Computed values

[PBE+D3(BJ)] NbSSe [P-6m2]: atomic volume = 19.9 Å³/atom
[PET-OMAD-S (machine-learned potential)] Hf2SiGe3N8 [Cm]: atomic volume = 10.8 Å³/atom
[PBEsol] kappa-Co3AlC [Pm-3m]: atomic volume = 10.0 Å³/atom
[PET-OMat-S (machine-learned potential)] Mo2WO9 [P-3m1], at 2.5 GPa: atomic volume = 13.9 Å³/atom
[PW91] platinum dialuminide (PtAl2) [I4/mmm], -1% equibiaxial strain in (001): atomic volume = 15.3 Å³/atom [experimental value: unstrained PtAl2 (Fm-3m): volume 17.20 Å³/atom (diffraction)]
[PBE+D3(BJ)] Mg2AsBr [R3m]: atomic volume = 27.9 Å³/atom
[r²SCAN+SOC] cadmium gallium nitride Cd3GaN [Pm-3m]: atomic volume = 19.2 Å³/atom
[SevenNet-0 (machine-learned potential)] cementite (iron carbide): atomic volume = 9.5 Å³/atom [experimental value: volume 9.67 Å³/atom (80 K, diffraction)]
[PBE] Cu2CdGeTe4 [I-4], +1.5% equibiaxial strain in (110): atomic volume = 30.2 Å³/atom
[optB88-vdW] W2SSe3 [P-3m1]: atomic volume = 20.7 Å³/atom
[PBE] L12 FePd3 [Pm-3m]: atomic volume = 14.7 Å³/atom
[BLYP] lanthanum ruthenium phosphide LaRu2P2 [I4/mmm], +2.4% equibiaxial strain in (110): atomic volume = 19.8 Å³/atom
[r2SCAN] lead silicide Pb7Si [P3m1]: atomic volume = 38.8 Å³/atom
[PBE+D3(BJ)] HfSiO [P4/nmm]: atomic volume = 12.8 Å³/atom
[PBEsol] SrCaIr3O8 [R3m]: atomic volume = 13.4 Å³/atom
[r2SCAN] filled skutterudite LaRu4P12: atomic volume = 15.5 Å³/atom